Calculated properties

- SrAu2Ga2 (P4/nmm), at 1 GPa: r2SCAN+SOC near-Fermi-level density of states (DOS, window half-width ≈ 0.2 eV) 0.406 states/eV per atom
- Mn2Ag3Al (P4mm): PBEsol average volume per atom 15.2 Å^3/atom
- monoclinic Al2Cu6CoRh3 (Cm, monoclinic): PBEsol average volume per atom 12.3 Å^3/atom
- triclinic C6H16O4P2 (P-1, triclinic), under 2 GPa: B1WC theoretical E_gap 4.58 eV
- triclinic C4N5Te3 (P-1, triclinic): optPBE-vdW near-Fermi-level density of states (DOS, window half-width ≈ 0.4 eV) 0.208 states/eV per atom
- MnWS2Se2 (P-3m1): PBEsol+SOC near-Fermi-level density of states (DOS, window half-width ≈ 0.2 eV) 0.330 states/eV per atom, maximum local spin moment 2.778 Bohr magnetons, magnitude of the largest atomic orbital magnetic moment 0.006 Bohr magnetons
- SrCa2WN4 (Pmn21): PET-MAD-S 1.6 (machine-learned potential) average volume per atom 17.5 Å^3/atom [measured: SrCa2WN4 (Pbca): volume = 16.82 Å³/atom (diffraction)]
- monoclinic WMoZrO8 (Cm, monoclinic): LDA electron effective mass 0.83 m_0